Simulation summary

Compound & Space group & System & Functional & Remark & Result & measured \\
\hline
Mg$_3$PSb & P3m1, #156 & - & PET-MAD-S 1.6+D3(BJ) (machine-learned potential) & - & formation energy -0.61 eV/atom & - \\
Ti$_2$PtPdSi$_2$ & Pmn2$_1$, #31 & - & r2SCAN & - & cell volume per atom 14.7 Å³ per atom & - \\
Pd$_5$InAs & P4/mmm, #123 & - & AM05 & - & mean density of states in a window of roughly ±0.2 eV centred on E$_F$ 0.183 states/eV per atom & - \\
zirconium monosilicide & Fm$\bar{3}$m, #225 & - & rVV10 & - & K$_0$ 110 GPa & - \\
TiMoCo$_2$Si$_2$ & Pmc2$_1$, #26 & - & SevenNet-0 (machine-learned potential) & - & formation energy -0.74 eV/atom & - \\
S$_3$Br & - & 2D form & PBEsol & - & valence band maximum below the vacuum level 5.27 eV & - \\
Be2HfCo & Fm-3m & - & LDA & doubtful & lowest optical phonon frequency at Γ (imaginary shown as negative) 171.7 cm-1 & - \\
Li3AuMn2O4 & Fddd & - & PBE+U & - & formation energy -1.59 eV/atom & - \\
ordered Cs$_{0.5}$K$_{0.5}$Cl & R$\bar{3}$m, #166 & at 2 GPa & PBEsol & - & cell volume per atom 32.2 Å³ per atom & - \\
ordered Hf$_{0.5}$Zr$_{0.5}$C & R$\bar{3}$m, #166 & - & SCAN & - & mean density of states in a window of roughly ±0.2 eV centred on E$_F$ 0.130 states/eV per atom & - \\
magnesium aluminate & Cmcm, #63 & - & PBEsol & - & formation energy -3.01 eV/atom & MgAl2O4 (spinel, Fd-3m): formation enthalpy = -553.1 kcal/mol (298.15 K, equilibrium) \\
VWN$_2$ & Pmm2, #25 & -1.6% uniaxial strain along [001] & r2SCAN & - & cell volume per atom 9.3 Å³ per atom & - \\
AlCu & P$\bar{6}$m2, #187 & +2.4% biaxial strain in the (0001) plane & vdW-DF2 & - & lowest optical phonon frequency at Γ (imaginary shown as negative) 147.1 cm-1 & - \\
Cs$_5$RbBr$_6$ & P$\bar{3}$m1, #164 & - & SevenNet-0 (machine-learned potential) & - & shear modulus (VRH average) 2.98 GPa; Hill Young's modulus E$_H$ 8.25 GPa; single-crystal elastic constant C11 15.66 GPa; single-crystal elastic constant C12 8.29 GPa; single-crystal elastic constant C13 11.56 GPa; single-crystal elastic constant C33 14.51 GPa & - \\
rhombohedral bismuth ferrite & - & - & r2SCAN & - & calculated smallest direct gap 1.962 eV & - \\
rutile-type ruthenium(IV) oxide & - & +1.2% biaxial strain in the (001) plane & PBEsol & - & cell volume per atom 10.4 Å³ per atom & unstrained RuO2 (P42/mnm): volume = 10.46 Å³/atom (diffraction) \\